Computed values

HgInGaTe4 [I-4] | r2SCAN | electron band mass 0.11 m_0
hcp Pd [P63/mmc], (0001) surface, 11.4 Å film | PBEsol | mean NN distance 2.719 Å | separation of the film's two opposite outermost atomic planes 9.087 Å | closest atom–atom distance 2.719 Å
trigonal ZrSnS4 [P-3m1], Se substituting for S (SeS) (site 2 of 4), 1 out of 24 | HSE06@PBE | computed maximum bandgap in the neighbourhood of the Fermi energy 1.743 eV | computed E_gap (HOMO-LUMO) 1.743 eV
hexagonal TaNbN2 [P-6m2], (11-20) surface plane, 7.3 Å thick film | PBE | DOS within ~0.2 eV of E_F 0.522 states/eV per atom
tetragonal MoGeSi [I4mm] | PBE | C33 386.1 GPa | C44 162.6 GPa
cubic CaMgRh4O8 [F-43m] | MACE-MPA-0 (machine-learned potential) | average volume per atom 12.3 Å^3/atom
Bi2In2As3Br3, neutral Br vacancy (site 3 of 3) in a sheet, 20-atom cell, from the pure elements | rVV10 | ΔE_f 1.66 eV
orthorhombic Cu2InAl3 [Fmm2], (110) surface plane, 4.3 Å thick film | PBE | E_vac − E_F 4.23 eV
tetragonal Al3NAs2 [I-4m2], (100) surface plane, 9.4 Å thick film | revTPSS | CBM depth below vacuum 4.29 eV
trigonal Ge18SnC5 [P31m] | PBEsol | DOS within ~0.4 eV of E_F 0.147 states/eV per atom
RuCoZnGe [F-43m] | MACE-MPA-0 (machine-learned potential) | formation energy per atom -0.15 eV/atom
rhombohedral Hf2CoCuGe2 [R3m] | PBEsol | C33 256.7 GPa | C44 80.18 GPa | Hill-averaged Poisson ratio 0.267 | aggregate compressional wave velocity V_P 4.962 km s⁻¹ | transverse wave speed c_T in a polycrystalline solid 2.797 km s⁻¹ | elastic Debye temperature θ_D 364.2 K
hexagonal Hf3Nb2Al3 [P63/mcm], Sc substituting for Nb (ScNb), x_Sc = 12.5% | PBEsol | DOS within ~0.4 eV of E_F 0.774 states/eV per atom
orthorhombic yttrium orthoaluminate (YAlO3) [Imma], Zr substituting for Y (ZrY), 1 out of 8 | PBE (remark: doubtful: it includes the strain energy of another functional's geometry) | ΔE_sub 2.88 eV
tetragonal VTaC2 [P4/mmm], (110) surface plane, 4.4 Å thick film | PBEsol (remark: doubtful: it includes the strain energy of another functional's geometry) | E_surf 1.94 J/m2
orthorhombic Rb2PtS2 [Immm], (100) surface plane, 3.7 Å thick film | PET-MAD-S 1.6 (machine-learned potential) | E_surf 0.67 J/m2
matlockite-type SrFCl [P4/nmm] | PBE (remark: doubtful) | directional harmonic mean hole mass ⟨1/m_h*⟩⁻¹ 1.650 m_0
TiWO5 [Cc], Nb substituting for W, 1 in 4 | PBEsol | net spin magnetic moment per cell 0.995 μB | maximum site-projected spin moment 0.189 μB
orthorhombic Ba3AlAs3 [Cmce], neutral vacant As site (VAs) (next to 2 Al), relative to the pure elements, supercell of 28 atoms | PBE (remark: doubtful: it includes the strain energy of another functional's geometry) | ΔE_f 2.65 eV
cubic iron (Fe) [Fm-3m], (111) surface plane, 7.9 Å thick film | PBEsol (remark: doubtful) | E_vac − E_F 5.25 eV; vs experimental value: Fe (Im-3m): work function 4.3 eV (single crystal, (111) face)
ZnSiS3 [R3m], sheet, 1 layer | PBE+D3(BJ) | formation energy per atom -0.51 eV/atom
orthorhombic Ta2AsP [Imm2], (010) surface plane, 3.4 Å thick film | PBE | CBM depth below vacuum 4.74 eV
orthorhombic platinum silicide, (100) surface plane, 8.4 Å thick film | r2SCAN | E_vac − E_F 5.01 eV; vs experimental value: PtSi (Pnma): work function 5.4 eV (approximate mid-value of reported values)
tetragonal lanthanum niobate (LaNbO4) [I41/a] | PBE0@PBE | computed energy band gap 6.90 eV; vs experimental value: LaNbO4 (monoclinic fergusonite, C2/c): band gap 4.35 eV (powder, UV-vis diffuse reflectance)